## tetragonal Hf-Zr-Ag compound HfZr4Ag (No. 123)
r2SCAN results
cell volume per atom: 22.0 A^3/atom

## cubic NbMoF6 (niobium molybdenum fluoride) (No. 225)
PET-OMat-S (machine-learned potential) results
cell volume per atom: 18.4 A^3/atom

## orthorhombic Pd-Cu compound Pd7Cu (No. 69)
PET-OMat-S (machine-learned potential) results
cell volume per atom: 14.9 A^3/atom

## rhombohedral Zn2SbV3O8 (No. 166)
PET-OMat-S (machine-learned potential) results
remark: not the ground state
cell volume per atom: 12.1 A^3/atom

## Hf3Ti3Ni4Zn2 (I4/mmm), I4/mmm order with 100% unlike pairs
PBEsol results
cell volume per atom: 14.9 A^3/atom

## triclinic C14H22CuN4 (No. 2)
r2SCAN+D3(BJ)-ATM results
cell volume per atom: 8.2 A^3/atom
observed: volume = 8.91 Å³/atom (173 K, diffraction)

## rhombohedral Hf6NO (No. 148), at 6 GPa
SevenNet-0 (machine-learned potential) results
cell volume per atom: 16.8 A^3/atom

## tetragonal Ag-Au-In compound Ag3AuIn8 (No. 98)
PBEsol results
cell volume per atom: 21.8 A^3/atom

## monoclinic Ge2ZrF8 (No. 12), uniaxial [010] strain of +0.5%
r2SCAN+rVV10 results
cell volume per atom: 14.9 A^3/atom

## rhombohedral Al6BAs7 (No. 160)
MACE-MPA-0 (machine-learned potential) results
cell volume per atom: 22.2 A^3/atom

## orthorhombic GeSi5 (No. 21)
mBEEF results
cell volume per atom: 20.3 A^3/atom

## O'3-sodium nickel dioxide, -1.5% isotropic strain within the (001) plane
MACE-MPA-0 (machine-learned potential) results
cell volume per atom: 10.1 A^3/atom
observed: unstrained NaNiO2 (C2/m): volume = 9.98 Å³/atom (diffraction)

## rhombohedral Cu7S5SeTe (No. 160)
PET-MAD-S 1.6 (machine-learned potential) results
cell volume per atom: 18.6 A^3/atom

## trigonal Ga3AlN4 (gallium aluminum nitride) (No. 156), uniaxial [0001] strain of +1.6%
r2SCAN results
cell volume per atom: 11.3 A^3/atom

## tetragonal K2NaSbO4 (No. 82)
B1WC results
cell volume per atom: 18.3 A^3/atom

## tetragonal Sc2TiNbGe2 (scandium titanium niobium germanide) (No. 115), -3% isotropic strain within the (001) plane
PET-OMAD-S (machine-learned potential) results
cell volume per atom: 17.5 A^3/atom

## tetragonal BeZnGe2As4 (No. 121)
WC results
cell volume per atom: 21.0 A^3/atom

## rhombohedral Ti-V-Mo compound Ti2VMo2 (No. 166), at 4 GPa
PET-OMAD-S (machine-learned potential) results
cell volume per atom: 14.6 A^3/atom

## GeTiO4 (C2)
PBEsol results
cell volume per atom: 20.6 A^3/atom

## tetragonal Sb2InSn (No. 123)
optB88-vdW results
cell volume per atom: 30.4 A^3/atom

## rhombohedral SrCaO2 (strontium calcium oxide) (No. 166), -1% isotropic strain within the (0001) plane
rigid-ion Morse (force field) results
cell volume per atom: 15.0 A^3/atom

## orthorhombic ZnSnO2 (zinc tin oxide) (No. 59)
r2SCAN results
cell volume per atom: 14.2 A^3/atom

## orthorhombic HfTiGe2O8 (No. 44), -0.75% isotropic strain within the (001) plane
BEEF-vdW results
cell volume per atom: 10.7 A^3/atom

## monoclinic HgSb2SeSCl2 (No. 8), +1% isotropic strain within the (100) plane
PBEsol results
cell volume per atom: 26.9 A^3/atom

## trigonal Al6N2P3As (No. 156), at 8 GPa
LDA results
cell volume per atom: 15.8 A^3/atom

## monoclinic Y2ZnSnO6 (yttrium zinc tin oxide) (No. 12), at 7.5 GPa
PET-OMat-S (machine-learned potential) results
cell volume per atom: 12.2 A^3/atom

## monoclinic CH7N7O4 (No. 7), at 4.5 GPa
rVV10 results
cell volume per atom: 7.8 A^3/atom
observed: CH7N7O4 (Pc) at ambient pressure: volume = 9.59 Å³/atom (293 K, diffraction)

## tetragonal Nb-W-Pd compound NbWPd8 (No. 83)
SCAN results
cell volume per atom: 14.9 A^3/atom

## rhombohedral RbAuF6 (rubidium gold fluoride) (No. 148)
HSE06 results
cell volume per atom: 17.0 A^3/atom

## rhombohedral CdSiF6 (No. 148)
BEEF-vdW results
cell volume per atom: 13.3 A^3/atom

## tetragonal Sr-Cu compound SrCu (No. 139)
PBEsol results
cell volume per atom: 31.2 A^3/atom

## tetragonal Cu-In compound Cu2In (No. 139)
AM05 results
cell volume per atom: 14.4 A^3/atom